PET-MAD-S 1.6 (machine-learned potential) run on SiGe (Pmm2), ε_biax = -1.5% in the (001) plane (remark: without LO-TO splitting) finished: top zone-centre optical mode = 482 1/cm; vs observed: Si0.5Ge0.5 (diamond-type random alloy, Fd-3m): highest zone-centre phonon = 490 cm⁻¹ (film, 300 K, Raman scattering)
PET-OMAD-S (machine-learned potential) run on ZrSi3C2Ge2 (P3m1) (remark: without LO-TO splitting) finished: top zone-centre optical mode = 795 1/cm
PET-OMat-S (machine-learned potential) run on ScGaAl2N4 (P4mm) (remark: without LO-TO splitting) finished: top zone-centre optical mode = 729 1/cm
LDA run on lithium lead triiodide (Pm-3m) (remark: without LO-TO splitting) finished: top zone-centre optical mode = 101 1/cm
PBE run on LiYZr2O6 (Amm2) (remark: without LO-TO splitting) finished: top zone-centre optical mode = 763 1/cm
PET-OMat-S (machine-learned potential) run on EuSrVO4 (I4mm) (remark: without LO-TO splitting) finished: top zone-centre optical mode = 575 1/cm
GFN1-xTB (tight binding) run on In4PAs3 (Pmm2), ε_biax = +1.2% in the (001) plane (remark: without LO-TO splitting) finished: top zone-centre optical mode = 324 1/cm
PET-OMat-S (machine-learned potential) run on HfZrV2O8 (P422) (remark: without LO-TO splitting) finished: top zone-centre optical mode = 727 1/cm
PBE run on PbSiC2 (P6_3mc) (remark: without LO-TO splitting) finished: top zone-centre optical mode = 873 1/cm
MACE-MPA-0+D3(BJ) (machine-learned potential) run on AlNbC2 (P6_3mc) (remark: without LO-TO splitting) finished: top zone-centre optical mode = 523 1/cm
r²SCAN+rVV10 run on InGaSe2 (P6_3mc), ε_biax = -1.5% in the (0001) plane (remark: without LO-TO splitting) finished: top zone-centre optical mode = 276 1/cm
PBE run on diindium monoxide (Pn-3m) (remark: without LO-TO splitting) finished: top zone-centre optical mode = 257 1/cm